## zinc-blende BeS in F-43m, #216, +2% strain along [001], no Poisson relaxation
DFT-PBEsol results
strain energy Es: 2.494 meV atom⁻¹
uniaxial stress (tension positive): 3.149 GPa

## tetragonal Sc3Pt2Zn in P4/mmm, #123
optB88-vdW results
E_f: -1.03 eV/atom

## tetragonal KNa2VO4 in I-42m, #121, under 2.5 GPa
DFT-PBEsol results
remark: without LO-TO splitting
highest phonon wavenumber at q = 0 (without LO–TO splitting): 825 cm^-1

## tetragonal HfTiMnNi in P4mm, #99
hybrid DFT (HSE06) results
min. optical phonon freq. at Γ (imag. as negative): 115.5 cm^-1

## cubic IrAg7 in Fm-3m, #225
DFT (r2SCAN) results
E_f: 0.17 eV/atom

## MoSi2-type Zr2Pd in I4/mmm, #139
PET-OMAD-S (machine-learned potential) results
remark: without LO-TO splitting
highest phonon wavenumber at q = 0 (without LO–TO splitting): 220 cm^-1

## tetragonal Ti3HfIn2 in P4/mmm, #123
PET-MAD-S 1.6 (machine-learned potential) results
E_f: -0.14 eV/atom

## orthorhombic KAg2 in Imma, #74
hybrid DFT (HSE06) results
Debye temperature from elastic constants: 156.6 K

## Nb6CN5 in P-3m1
r²SCAN+SOC results
E_f: -1.05 eV/atom

## trigonal Cd2Hg4STe5 in P3m1, #156, uniaxial strain ∥ [1-100]: +0.5%
hybrid DFT (HSE06) results
calculated E_gap: 0.00 eV

## tetragonal Y4Au3Li in P4/mmm, #123, (001)-plane biaxial strain: -1.2%
hybrid DFT (HSE06) results
remark: without LO-TO splitting
highest phonon wavenumber at q = 0 (without LO–TO splitting): 336 cm^-1

## tetragonal HgIn2Te4 in P-42m, #111
mBEEF results
calculated E_gap: 0.85 eV
lab value: HgIn2Te4 (phase not stated): band gap = 0.86 eV (298 K)

## rhombohedral In5Al2Sb7 in R3m, #160
DFT (LDA) results
remark: doubtful: it includes the strain energy of another functional's geometry
E_f: -0.09 eV/atom

## tetragonal Cd2SnSiP4 in I-4, #82, (110)-plane biaxial strain: +2.4%
PET-OMat-S (machine-learned potential) results
average volume per atom: 24.7 Å3/atom

## trigonal Mn2NiPt9 in P-3m1, #164, (0001) in-plane biaxial strain of +2.4%, no out-of-plane cell relaxation
DFT (r2SCAN) results
magnetization M: 0.94 Bohr magnetons per atom

## spinel ZnIn2O4 in Fd-3m
DFT-PBEsol results
average volume per atom: 12.7 Å3/atom

## Lu4Ir2AgAuC2 in I4/mmm, +1.12% shear strain between [100] and [001]
MVS results
D(E) averaged from about 0.2 eV below to about 0.2 eV above EF: 0.238 states/eV per atom

## orthorhombic CoIrGe2 in Pmn2_1, #31
PET-MAD-S 1.6 (machine-learned potential) results
min. optical phonon freq. at Γ (imag. as negative): 88.94 cm^-1

## monoclinic CaFeOS in P2_1, #4, (100)-plane biaxial strain: -1.2%
r²SCAN+rVV10 results
largest atomic spin magnetic moment: 3.185 μB

## monoclinic SiSe2O6 in P2_1/c, #14
DFT (r2SCAN) results
remark: doubtful
hole conductivity effective mass (directional harmonic mean): 3.145 m_e

## Ba2BiTaO6 in C2/m
r²SCAN+D3(BJ) results
calculated E_gap: 2.85 eV
lab value: Ba2BiTaO6 (R-3): band gap = 3.2 eV (film, 40 nm, optical absorption)

## tetragonal Tl2GaAl2N5 in I-4m2, #119
PET-OMAD-S+D3(BJ) (machine-learned potential) results
G_Hill: 65.56 GPa
VRH-averaged elastic modulus E: 173.1 GPa
C11: 273.1 GPa
C12: 73.51 GPa
C13: 134.5 GPa
C33: 211.7 GPa

## Mo2Al in Cmcm
DFT (r2SCAN) results
average volume per atom: 15.4 Å3/atom

## BaCaAuAs in F-43m
WC results
hole conductivity effective mass (directional harmonic mean): 0.240 m_e
G_Hill: 18.88 GPa
VRH-averaged elastic modulus E: 50.09 GPa
C11: 94.96 GPa
C12: 24.73 GPa